Computed values

r²SCAN+rVV10 gives TiCl2 [Fmm2] ((010) biaxial strain, ε = -0.5%) a cell volume per atom of 19.1 Å^3/atom.
PBEsol predicts that Zr9Pd11 [I4/m] (under 4 GPa pressure) has a density of states within about 0.4 eV of the Fermi energy of 0.856 states/eV per atom.
PBEsol predicts that Pt2CuGa [P4/mmm] has a formation enthalpy of -0.49 eV/atom.
vdW-DF-cx gives Hf6Ga2Si [P4/mmm] (remark: doubtful: it includes the strain energy of another functional's geometry) a formation enthalpy of 0.05 eV/atom.
TASK gives HgZn5S5Se [P3m1] (-2.4% uniaxial strain along [0001]) a calculated E_g^dir of 2.324 eV.
AM05 gives Ag4SiGeS6 [P1] a cell volume per atom of 21.3 Å^3/atom.
r2SCAN predicts that FeAs [I4_1md] has a formation enthalpy of 0.10 eV/atom. When FeAs (westerveldite, Pnma) is measured, the formation enthalpy is -43.51 kJ/mol, or -0.2255 eV/atom (298.15 K).
r2SCAN predicts that HfFe4Al8 [I4/mmm] (under 10 GPa pressure) (remark: doubtful) has a cell volume per atom of 13.1 Å^3/atom.
r²SCAN+D4 predicts that Ga8Se5S3 [P3m1] (at 2 GPa) has a cell volume per atom of 22.2 Å^3/atom.
r2SCAN predicts that Nb3Cr [P6_3/mmc] has a cell volume per atom of 16.9 Å^3/atom.
r2SCAN predicts that Sr3MnN3 [P63/m] (+0.5% biaxial strain in the (0001) plane) has a unit-cell parameter a of 7.707 Å, a c of 5.245 Å, a calculated density of 4.429 g/cm3, an average nearest-neighbour interatomic distance of 2.133 Å, a distance from strontium to the closest atom in its first coordination shell of 2.657 Å and a maximum first-shell bond length around strontium of 2.879 Å. Measurements on unstrained Sr3MnN3 (P63/m) find a = 7.642 Å.
HSE06+D3 gives beta-InSe (under uniaxial strain of -1% in the [0001] direction) a calculated electronic band gap of 1.20 eV. When unstrained InSe (P63/mmc) is measured, the band gap is 1.34 eV (single crystal, 17 K, optical absorption edge).
MACE-MPA-0 (machine-learned potential) predicts that La2YLuO6 [Pm] has a cell volume per atom of 14.9 Å^3/atom.
LDA gives TaW3Se8 [P-6m2] a density of states within about 0.4 eV of the Fermi energy of 0.209 states/eV per atom.
r²SCAN+D3(BJ) gives C2H7N3O2 [P-1] (-1.2% biaxial strain in the (010) plane) an electron band mass of 3.23 m_e.
HSE06+D3(BJ) predicts that HfTiSn2Se2Te6 [P1] has a calculated electronic band gap of 0.00 eV.
SevenNet-l3i5 (machine-learned potential) predicts that BaTaO3 [Pm-3m] has a bulk elastic modulus of 183 GPa.
PBEsol predicts that TaCo2 [C2/m] has a magnetization M of 0.06 μB/atom.
r2SCAN predicts that epsilon-TaN [P-62m] has a calculated density of 14.18 g/cm3, an average nearest-neighbour interatomic distance of 2.085 Å, a unit-cell parameter a of 5.210 Å, a c of 2.913 Å and a smallest separation between any tantalum atom and another atom of 2.043 Å. In experiments on it, the density is 14.36 g/cm³ (hexagonal, theoretical (X-ray) density) and a = 5.196, c = 2.911 Å (powder, diffraction).
HSE06+BSE predicts that SbCl5 [P6_3/mmc] has a binding energy E_b of the lowest-energy direct exciton of 1.996 eV and an energy of the first bright exciton of 1.967 eV.
r2SCAN predicts that MnNi2 [P2_1/m] (under uniaxial strain of +3% in the [100] direction) has a calculated electronic band gap of 0.00 eV.
r2SCAN predicts that wurtzite BeO [P63mc] has a cell volume per atom of 6.9 Å^3/atom. In the lab, it shows a volume of 6.90 Å³/atom (diffraction).
RPA@r²SCAN predicts that WNi4 [I4/m] (remark: doubtful: it includes the strain energy of another functional's geometry) has a formation enthalpy of -0.03 eV/atom.
HSE06 gives L21 Ni2CuSn (under 4 GPa pressure) a cell volume per atom of 12.7 Å^3/atom. In experiments on Ni2CuSn (Fm-3m) at ambient pressure, the volume is 13.05 Å³/atom (diffraction).